First-principles data

1. ZrO$_2$ (space group P2$_1$/m, monoclinic): DFT (r2SCAN) density 5.41 g/cm3, signed distance to the hull of all other phases (positive above) 66 meV/atom, cohesive energy per atom 7.47 eV per atom [measured: ZrO2 (phase not stated): density 6.1 g/cm³ (ceramic, approximate value), cohesive energy 7.573 eV per atom (heats of formation)]
2. Gd$_2$O(CO$_3$)$_2$ (space group P321, trigonal): an estimate of Ce³⁺'s light (PBEsol ΔSCF and a learned potential's force constants) (remark: in a strongly distorted host) Ce(III) luminescence Stokes shift (est.) 0.61 eV, predicted full width at half maximum of each of the two Ce³⁺ emission sub-bands at 300 K 339 meV
3. VRu$_3$Ir$_2$ (space group Cmcm, orthorhombic): r²SCAN, from the Fermi surface direction-averaged plasma frequency 4.45 eV
4. LaPd$_2$Ga$_3$ (space group P6/mmm, hexagonal), (11$\bar{2}$0) face: DFT (PBEsol) surface energy per unit area 1.25 J/m2
5. LiTl11Pa4F32 (space group Imm2): PBE0 mean atomic volume 19.9 Å^3/atom
6. AlSiSe (space group R$\bar{3}$m, rhombohedral): hybrid DFT (HSE06) calculated energy gap 1.76 eV
7. Sr$_3$TeSe$_2$ (space group Immm, orthorhombic): r²SCAN+rVV10 magnetic moment 0.00 μB/atom
8. Ni$_{31}$MnO$_{32}$ (space group Pmmm, orthorhombic): r²SCAN+U ΔH$_f$ -1.25 eV per atom
9. HfZrCo2Al8Sb4 (space group I4/mmm), face: (0 0 1): a learned potential, on slabs that it relaxed and DFT didn't ⟨γ⟩_Wulff (MLIP-relaxed slabs, not DFT-relaxed) 0.84 J/m2, relative area of the predominant {hkl} family on the equilibrium crystal shape (ECS), from MLIP-optimized slabs without DFT reoptimization 58 %, Wulff shape flatness (MLIP-relaxed slabs, no DFT relaxation) 1.44, elongation of the equilibrium crystal shape from slabs relaxed with a machine-learned potential rather than DFT 1, Wulff shape sphericity (MLIP-relaxed slabs, no DFT relaxation) 0.91, {001} contribution to the surface area of the equilibrium crystal shape (ECS), from slabs optimized with an ML potential rather than DFT 20 %
10. CaMg$_3$O$_4$ (space group R$\bar{3}$m, rhombohedral): hybrid DFT (HSE06) calculated energy gap 6.08 eV
11. CuScTi2S6 (space group P1): DFT (r2SCAN) mean atomic volume 19.5 Å^3/atom
12. δ-CaTeO$_3$: r²SCAN+rVV10 magnetic moment 0.00 μB/atom
13. Ta2WB2 (space group P4/mbm), (110) surface: DFT (r2SCAN) surface energy per unit area 3.78 J/m2
14. GeP$_3$ (space group R$\bar{3}$m, rhombohedral): r²SCAN+rVV10 density 3.86 g/cm3, signed distance to the hull of all other phases (positive above) 16 meV/atom, cohesive energy per atom 3.67 eV per atom, N(E$_F$) 0.20 per eV per atom
15. NiAl$_4$GeO$_9$ (space group Cc, monoclinic): r²SCAN+U density 4.80 g/cm3, signed distance to the hull of all other phases (positive above) 44 meV/atom
16. NiCu$_2$Be$_3$ (space group P$\bar{3}$m1, trigonal), (11$\bar{2}$0) face, non-spin-polarized: DFT (r2SCAN) workfunction 5.11 eV
17. Cs$_3$Bi (space group Pm$\bar{3}$m, cubic): hybrid DFT (HSE06) density 2.20 g/cm3, signed distance to the hull of all other phases (positive above) 160 meV/atom [measured: Cs3Bi (phase not stated): density 5 g/cm³ (X-ray density)]
18. BaLaY$_4$O$_8$ (space group Amm2, orthorhombic): DFT (r2SCAN) surface energy for the energetically favored orientation and termination 0.54 J/m2, work function Φ for the most stable facet and termination 2.15 eV
19. Sr2PbO4 (space group Pbam): DFT (PBEsol) calculated smallest direct band-gap energy E$_g$,dir 1.69 eV [measured: band gap 1.75 eV (orthorhombic Pbam, powder, 300 K, UV-Vis diffuse reflectance)]
20. Cu23O12 (space group P-3m1): hybrid DFT (HSE06) density 5.91 g/cm3, signed distance to the hull of all other phases (positive above) 39 meV/atom
21. MgSiF$_6$ (space group Fm$\bar{3}$m, cubic): hybrid DFT (HSE06) calculated smallest direct band-gap energy E$_g$,dir 10.02 eV
22. ScTaFe$_4$ (space group P$\bar{6}$m2, hexagonal), (0001) face: DFT (r2SCAN) surface energy per unit area 2.33 J/m2
23. Ti$_5$V$_3$B$_8$C$_4$ (space group R$\bar{3}$m, rhombohedral): DFT (r2SCAN) (remark: the magnetic order is undecided) magnetic moment 0.03 μB/atom
24. Cu12Hg5InSn5BSe18S6 (space group P1): r²SCANh magnetic moment 0.00 μB/atom